{"compound": "hexagonal LaHf4Zn8", "space_group": "P6/mmm", "method": "GGA-PBEsol", "net moment [μB/atom]": 0.0}
{"compound": "cubic BaCe3N", "space_group": "Pm-3m", "method": "GGA-PBE", "density [g/cm³]": 7.48, "energy above competing phases [meV/atom]": 312, "cohesive energy [eV/atom]": 4.33, "states at Fermi level [per eV per atom]": 2.20}
{"compound": "monoclinic Mg3Hf2Ta2S8", "space_group": "P2/m", "method": "GGA-PBEsol", "density [g/cm³]": 6.72, "states at Fermi level [per eV per atom]": 0.02}
{"compound": "orthorhombic Y4O4S3", "space_group": "Amm2", "method": "r2SCAN meta-GGA", "energy of formation [eV/atom]": -3.2}
{"compound": "orthorhombic CsMn2PO", "space_group": "Cmcm", "method": "r2SCAN+rVV10", "energy of formation [eV/atom]": -1.2}
{"compound": "V6Cr3B2C7", "space_group": "Amm2", "method": "GGA-PBE", "bulk modulus [GPa]": 296}
{"compound": "tetragonal RbCdCl3", "space_group": "P4/mbm", "method": "HSE06 hybrid DFT", "calculated least direct gap [eV]": 3.53}
{"compound": "hexagonal CaPd3Si2", "space_group": "P6/mmm", "method": "r2SCAN meta-GGA", "energy of formation [eV/atom]": -0.8}
{"compound": "orthorhombic Pd3Pb2S2", "space_group": "Pmmn", "method": "r2SCAN meta-GGA", "density [g/cm³]": 9.04, "energy above competing phases [meV/atom]": -20, "cohesive energy [eV/atom]": 3.90, "states at Fermi level [per eV per atom]": 0.20, "experimental value": "Pd3Pb2S2 (laflammeite, monoclinic): density = 9.41 g/cm³ (natural mineral, calculated from X-ray cell)"}
{"compound": "tetragonal SrCuAl2Si", "space_group": "P4/nmm", "method": "GGA-PBE", "density [g/cm³]": 3.97, "cohesive energy [eV/atom]": 3.66, "states at Fermi level [per eV per atom]": 0.28}
{"compound": "rhombohedral Ti3Ta4Ru7", "space_group": "R-3m", "method": "GGA-PBE", "calculated band gap [eV]": 0.0}
{"compound": "trigonal BeCl2", "space_group": "P-3m1", "method": "vdW-DF3-opt2", "calculated excess of a free layer's least direct gap over its band gap [eV]": 0.42, "depth of a free layer's highest filled level below the vacuum's [eV]": 7.80, "step in the vacuum level across a free layer [eV]": 0.00, "calculated excess of a free layer's band gap over the crystal's [eV]": 0.10, "net moment of a free layer [μB per nm²]": 0}
{"compound": "monoclinic K6Cu2O5", "space_group": "C2/m", "method": "r2SCAN meta-GGA", "calculated least direct gap [eV]": 0.57}
{"compound": "β-CdUO4", "method": "r2SCAN meta-GGA", "volume [Å³/atom]": 14, "experimental value": "volume = 14.09 Å³/atom (diffraction)"}
{"compound": "BiVI5Br", "space_group": "Cc", "method": "r2SCAN+rVV10", "density [g/cm³]": 5.33, "energy above competing phases [meV/atom]": 31, "cohesive energy [eV/atom]": 2.68}
{"compound": "β-Li3PO4", "method": "r2SCAN meta-GGA", "energy of formation [eV/atom]": -2.6, "experimental value": "formation enthalpy = -2096 kJ/mol (powder, 298.15 K, evaluated thermochemical data)"}
{"compound": "orthorhombic CaRh2PdB2", "space_group": "Cmmm", "method": "r2SCAN meta-GGA", "density [g/cm³]": 7.79, "energy above competing phases [meV/atom]": 80, "cohesive energy [eV/atom]": 5.49, "states at Fermi level [per eV per atom]": 0.41}
{"compound": "chalcopyrite BeGeAs2", "method": "r2SCAN meta-GGA", "energy of formation [eV/atom]": -0.2}
{"compound": "TlGeI3", "space_group": "R3m", "method": "r2SCAN meta-GGA", "volume [Å³/atom]": 44}
{"compound": "monoclinic MnSbO4", "space_group": "P21/c", "method": "r2SCAN+U", "volume [Å³/atom]": 11}
{"compound": "TiFe5Si4", "space_group": "Immm", "method": "GGA-PBE", "density [g/cm³]": 6.70, "energy above competing phases [meV/atom]": 5, "cohesive energy [eV/atom]": 5.39, "states at Fermi level [per eV per atom]": 0.16}
{"compound": "orthorhombic K2BaHgSb2", "space_group": "Pmc21", "method": "HSE06 hybrid DFT", "calculated band gap [eV]": 0.3}
{"compound": "monoclinic CrMn3P4", "space_group": "Pm", "method": "GGA-PBE", "net moment [μB/atom]": 0.7}
{"compound": "Gd4Ag15In5", "space_group": "R3m", "method": "r2SCAN meta-GGA", "energy of formation [eV/atom]": -0.2}
{"compound": "monoclinic BaCuBSe3", "space_group": "P21/c", "method": "r2SCAN meta-GGA", "net moment [μB/atom]": 0.0}
{"compound": "monoclinic K4CrAgAs3", "space_group": "P21/m", "method": "r2SCAN+rVV10", "calculated band gap [eV]": 1.0}
{"compound": "CuNiGaO4", "space_group": "Imma", "method": "r2SCAN meta-GGA", "density [g/cm³]": 6.10, "energy above competing phases [meV/atom]": 40, "cohesive energy [eV/atom]": 4.57, "states at Fermi level [per eV per atom]": 0.25}
{"compound": "tetragonal UCo2Ga2", "space_group": "I4/mmm", "method": "r2SCAN meta-GGA", "largest atomic moment [μB]": 2.50, "magnetisation [T]": 0.20, "size of the spin polarisation at Fermi level [%]": 31}
{"compound": "orthorhombic Ca2CoMnO5", "space_group": "Ima2", "method": "r2SCAN+U", "energy of formation [eV/atom]": -2.4}
{"compound": "cubic CaBrCl", "space_group": "F-43m", "method": "GGA-PBE", "net moment [μB/atom]": 0.0}
{"compound": "orthorhombic Cu3Fe5S8", "space_group": "Pmc21", "method": "r2SCAN meta-GGA", "net moment [μB/atom]": 0.0}
{"compound": "orthorhombic PtBi2I", "space_group": "Pmma", "method": "r2SCAN meta-GGA", "net moment [μB/atom]": 0.0}